First-principles data

LDA run on indium sulphide (I4₁/amd, #141), -1% biaxial strain in the (001) plane finished: directionally averaged hole effective mass (harmonic mean) = 1.136 m_0, E_strain = 0.958 meV/atom, average in-plane stress (tensile positive) = -0.646 GPa
PBE run on Zr₂Cr₃Ru (P6₃/mmc, #194) finished: net magnetization = 0.00 μ_B/atom
RPBE run on sodium tetrachlorobismuthate, 2D slab finished: E_vac − E_CBM = 4.92 eV
PBE run on ZrHfMoSi₆ (P2, #3) finished: ΔEf = -0.49 eV atom⁻¹
PBEsol run on titanium(III) nitride finished: average DOS within approximately ±0.2 eV of the Fermi level = 0.403 states/eV per atom, Fermi-surface average of vF = 7.315 10⁵ m/s
PBEsol run on Sc₃TiN₄ (Pm3̄m, #221) finished: atomic volume = 10.6 Å^3/atom
PET-OMAD-S+D3(BJ) (machine-learned potential) run on BaAlBO3F2 (P-62c), +1.5% uniaxial strain along [0001] finished: E_strain = 0.644 meV/atom, longitudinal stress in uniaxial tension (+) or compression (−) = 1.180 GPa
PET-OMAD-S (machine-learned potential) run on GaAl (R3̄m, #166), -2% biaxial strain in the (0001) plane finished: E_strain = 3.369 meV/atom, average in-plane stress (tensile positive) = -1.656 GPa
PBE run on Sr₂ZnMnAs₃ (C2/m, #12) finished: atomic volume = 24.7 Å^3/atom
GFN1-xTB (tight binding) run on 4H-carborundum (P6₃mc, #186), -1.6% biaxial strain in the (0001) plane finished: calculated band gap = 2.32 eV [measured: unstrained SiC (4H, P63mc): band gap 3.26 eV (300 K)]
PBEsol run on MgAgZn2 (Fm-3m) finished: atomic volume = 15.8 Å^3/atom
PBEsol run on HfZr2TiO8 (Cmm2), -4.5% biaxial strain in the (001) plane (remark: doubtful) finished: effective mass of electrons = 1.39 m_0
PBE+D3(BJ) run on indium(II) sulfide (R3m, #160) finished: atomic volume = 26.2 Å^3/atom [measured: InS (Pnnm): volume 23.29 Å³/atom (diffraction)]
HSE06@PBE run on W₂Mo₂Se₃Te₅ (P3m1, #156), +3.38% shear strain between [1-100] and [0001] finished: calculated band gap = 0.97 eV
MACE-MPA-0 (machine-learned potential) run on Fe₇Co (C2/m, #12), +1.5% uniaxial strain along [001] finished: E_strain = 2.608 meV/atom, longitudinal stress in uniaxial tension (+) or compression (−) = 4.667 GPa
PBEsol run on Mg₄SnGeSi₂N₈ (P1, #1), -2% uniaxial strain along [001] finished: distance from N to its farthest first-shell neighbor = 2.104 Å, average strain perpendicular to the loading direction = 0.644 %
PBEsol run on SiGe (R3̄m, #166), +0.5% biaxial strain in the (0001) plane finished: atomic volume = 21.6 Å^3/atom
LDA run on MnPtGa (P63/mmc), -0.8% biaxial strain in the (0001) plane finished: lattice strain perpendicular to the (0001) planes = 0.661 %
SevenNet-l3i5 (machine-learned potential) run on ScAlAs2 (P4/mmm) (remark: without LO-TO splitting) finished: maximum zone-center phonon frequency (no LO-TO splitting) = 241 1/cm
PBEsol run on MgFeClBr3, sheet, +1% uniaxial strain in its plane, at right angles to a shortest lattice vector finished: WF = 5.20 eV
PBE run on strontium zincate (P3m1, #156), at 0.5 GPa finished: calculated direct band gap = 1.348 eV [measured: SrZnO2 (Pnma): band gap 3.95 eV (nanostructure, optical absorption edge)]
rVV10 run on VMoCl₆ (P3̄1m, #162) finished: atomic volume = 23.6 Å^3/atom
PBEsol run on Co₆ZrSiGe₅ (P6mm, #183) finished: unit-cell edge length a = 4.971 Å, c = 7.690 Å, crystal density = 8.438 g/cm³, avg. NN distance rNN = 2.419 Å, minimum first-shell distance around Co = 2.392 Å, distance from Co to its farthest first-shell neighbor = 2.594 Å
HSE06 run on Ba₂VRuO₆ (P4/mmm, #123), +3.6% shear strain between [100] and [001] (remark: doubtful) finished: net magnetization = 0.11 μ_B/atom